Computed values

At the SevenNet-l3i5+D3(BJ) (machine-learned potential) level, W2ZrO8 [P-3m1] (remark: doubtful: the cell is unstable against strain in DFT) shows an elastic stiffness constant C11 of 76.19 GPa, an elastic stiffness constant C12 of 89.94 GPa, an elastic stiffness constant C13 of 23.85 GPa, an elastic stiffness constant C33 of 19.35 GPa and an elastic stiffness constant C44 of -5.79 GPa. At the PET-OMat-S (machine-learned potential) level, Au8Ge [I4/mmm] shows an elastic stiffness constant C11 of 138.3 GPa, an elastic stiffness constant C12 of 104.0 GPa, an elastic stiffness constant C13 of 114.3 GPa, an elastic stiffness constant C33 of 122.4 GPa and an elastic stiffness constant C44 of 3.73 GPa. According to MACE-MPA-0+D3(BJ) (machine-learned potential), NaK2SbO4 [I-4] has an elastic stiffness constant C11 of 80.32 GPa, an elastic stiffness constant C12 of 16.04 GPa, an elastic stiffness constant C13 of 28.86 GPa, an elastic stiffness constant C33 of 25.28 GPa and an elastic stiffness constant C44 of 12.08 GPa. At the SevenNet-0 (machine-learned potential) level, AlCoIrV [F-43m] shows an elastic stiffness constant C11 of 215.8 GPa, an elastic stiffness constant C12 of 212.2 GPa and an elastic stiffness constant C44 of -157.2 GPa. At the GAM level, SrSiBi2O8 [P-3] (remark: doubtful: the cell is unstable against strain in DFT) shows an elastic stiffness constant C11 of 60.56 GPa, an elastic stiffness constant C12 of 26.24 GPa, an elastic stiffness constant C13 of 40.79 GPa, an elastic stiffness constant C33 of -35.23 GPa and an elastic stiffness constant C44 of 26.89 GPa. According to PET-MAD-S 1.6 (machine-learned potential), TaHfSi [P4/nmm] has an elastic stiffness constant C11 of 168.3 GPa, an elastic stiffness constant C12 of 206.8 GPa, an elastic stiffness constant C13 of 69.93 GPa, an elastic stiffness constant C33 of 337.9 GPa and an elastic stiffness constant C44 of 79.87 GPa. According to DFT-PBEsol, Sn2Ti6O [Fm-3m] (remark: doubtful: the cell is unstable against strain in DFT) has an elastic stiffness constant C11 of 111.3 GPa, an elastic stiffness constant C12 of 158.1 GPa and an elastic stiffness constant C44 of 65.75 GPa. At the MACE-MPA-0 (machine-learned potential) level, Ni3PtGe2 [P4mm] shows an elastic stiffness constant C11 of 182.4 GPa, an elastic stiffness constant C12 of 149.2 GPa, an elastic stiffness constant C13 of 125.9 GPa, an elastic stiffness constant C33 of 247.1 GPa and an elastic stiffness constant C44 of -73.27 GPa. At the EAM (force field) level, Ni2PtMo [I-4m2] shows an elastic stiffness constant C11 of 117.8 GPa, an elastic stiffness constant C12 of 191.1 GPa, an elastic stiffness constant C13 of 153.5 GPa, an elastic stiffness constant C33 of 235.5 GPa and an elastic stiffness constant C44 of 75.19 GPa. At the DFT-r2SCAN level, ZrBaO3 [I4/mcm] shows an elastic stiffness constant C11 of 275.5 GPa, an elastic stiffness constant C12 of 93.83 GPa, an elastic stiffness constant C13 of 93.63 GPa and an elastic stiffness constant C33 of 318.1 GPa. According to SevenNet-0 (machine-learned potential), Au2GeSb [R-3m] (remark: doubtful: it relaxed to a cell whose proportions differ from the given one's by over 8%) has an elastic stiffness constant C11 of 98.43 GPa, an elastic stiffness constant C12 of 79.25 GPa, an elastic stiffness constant C13 of 70.99 GPa, an elastic stiffness constant C33 of 78.32 GPa and an elastic stiffness constant C44 of 15.03 GPa. According to DFT-r2SCAN, CoMgNa2F6 [R3] (remark: doubtful: the result may have an error that comes from the set-up or the analysis) has an elastic stiffness constant C11 of 96.94 GPa, an elastic stiffness constant C12 of 61.39 GPa, an elastic stiffness constant C13 of 71.53 GPa, an elastic stiffness constant C33 of 57.04 GPa and an elastic stiffness constant C44 of 39.23 GPa. According to PET-MAD-S 1.6 (machine-learned potential), V2Ti [I4/mmm] has an elastic stiffness constant C11 of 152.6 GPa, an elastic stiffness constant C12 of 77.96 GPa, an elastic stiffness constant C13 of 81.28 GPa, an elastic stiffness constant C33 of 186.2 GPa and an elastic stiffness constant C44 of -11.10 GPa. At the DFT-PBEsol level, ordered Cs0.5Na0.5Li2Bi [P3m1] shows an elastic stiffness constant C11 of 46.85 GPa, an elastic stiffness constant C12 of 9.61 GPa, an elastic stiffness constant C13 of 2.91 GPa, an elastic stiffness constant C33 of 23.63 GPa, an elastic stiffness constant C44 of 0.16 GPa and a maximum zone-centre phonon frequency ω_max of the modelled cell of 356.6 cm^-1. At the SevenNet-l3i5 (machine-learned potential) level, Sr2PdIn2Sn4 [I4/mmm] shows an elastic stiffness constant C11 of 49.06 GPa, an elastic stiffness constant C12 of 48.67 GPa, an elastic stiffness constant C13 of 32.63 GPa, an elastic stiffness constant C33 of 74.74 GPa and an elastic stiffness constant C44 of -11.05 GPa. At the EAM (force field) level, W2Co3Ni3 [R32] shows an elastic stiffness constant C11 of 232.4 GPa, an elastic stiffness constant C12 of 182.0 GPa, an elastic stiffness constant C13 of 133.2 GPa, an elastic stiffness constant C33 of 252.7 GPa and an elastic stiffness constant C44 of 41.28 GPa. According to EAM (force field), B20 AlPt has an elastic stiffness constant C11 of 134.4 GPa, an elastic stiffness constant C12 of 153.5 GPa and an elastic stiffness constant C44 of 20.16 GPa. At the PET-OMAD-S (machine-learned potential) level, SnCdK2S4 [I-4] (remark: doubtful: the cell is unstable against strain in DFT) shows an elastic stiffness constant C11 of 56.50 GPa, an elastic stiffness constant C12 of 21.32 GPa, an elastic stiffness constant C13 of 18.21 GPa, an elastic stiffness constant C33 of 20.33 GPa and an elastic stiffness constant C44 of 8.71 GPa. At the PET-MAD-S 1.6 (machine-learned potential) level, AgMgCl3 [R-3] shows an elastic stiffness constant C11 of 60.24 GPa, an elastic stiffness constant C12 of 34.52 GPa, an elastic stiffness constant C13 of 31.88 GPa, an elastic stiffness constant C33 of 36.17 GPa and an elastic stiffness constant C44 of -0.07 GPa. At the DFT-PBEsol level, rhombohedral AlLaO3 [R-3c] (remark: doubtful: the cell is unstable against strain in DFT) shows an elastic stiffness constant C11 of 273.8 GPa, an elastic stiffness constant C12 of 210.9 GPa, an elastic stiffness constant C13 of 97.10 GPa, an elastic stiffness constant C33 of 407.6 GPa and an elastic stiffness constant C44 of 90.96 GPa. Experimentally, it has a C11 of 337 GPa (Brillouin scattering and ultrasound), a C12 of 151 GPa (Brillouin scattering and ultrasound), a C13 of 93 GPa (Brillouin scattering and ultrasound), a C33 of 411 GPa (Brillouin scattering and ultrasound) and a C44 of 121 GPa (Brillouin scattering and ultrasound). At the DFT-PBEsol level, PdF4 [I41md] (remark: doubtful: the cell is unstable against strain in DFT) shows an elastic stiffness constant C11 of 115.6 GPa, an elastic stiffness constant C12 of 31.23 GPa, an elastic stiffness constant C13 of 32.28 GPa, an elastic stiffness constant C33 of 37.01 GPa and an elastic stiffness constant C44 of 20.95 GPa. According to PET-OMAD-S (machine-learned potential), Mg4ScTi3Rh4Pt4 [P-42m] has an elastic stiffness constant C11 of 140.0 GPa, an elastic stiffness constant C12 of 197.3 GPa, an elastic stiffness constant C13 of 126.5 GPa, an elastic stiffness constant C33 of 221.0 GPa, an elastic stiffness constant C44 of 74.52 GPa and a maximum zone-centre phonon frequency ω_max of the modelled cell of 355.4 cm^-1. According to PET-OMat-S (machine-learned potential), VMnYSi2 [I-4m2] has an elastic stiffness constant C11 of 159.0 GPa, an elastic stiffness constant C12 of 108.0 GPa, an elastic stiffness constant C13 of 95.37 GPa, an elastic stiffness constant C33 of 226.1 GPa and an elastic stiffness constant C44 of -44.07 GPa. At the EAM (force field) level, TaCo4Al3 [I4/mmm] shows an elastic stiffness constant C11 of 150.3 GPa, an elastic stiffness constant C12 of 20.92 GPa, an elastic stiffness constant C13 of 99.72 GPa, an elastic stiffness constant C33 of 151.0 GPa and an elastic stiffness constant C44 of 49.28 GPa.